YPO4 [I4_1/amd, #141], lattice parameters set to ScPO4 values / HSE / calculated energy band gap 8.54 eV [measured: unstrained YPO4 (I41/amd): optical gap = 8.55 eV (powder, 7 K, exciton peak in VUV luminescence excitation spectrum)]
ZnSnO2 [P4mm], at 2 GPa / r2SCAN+D3(BJ) / calculated energy band gap 1.39 eV
Zn8S2Se3Te3 [Pm, #6], -1.5% (001) biaxial strain / GGA-PBEsol / calculated energy band gap 0.23 eV
In3Al2As3Bi2 [R3m, #160] / GGA-PBE / calculated energy band gap 0.00 eV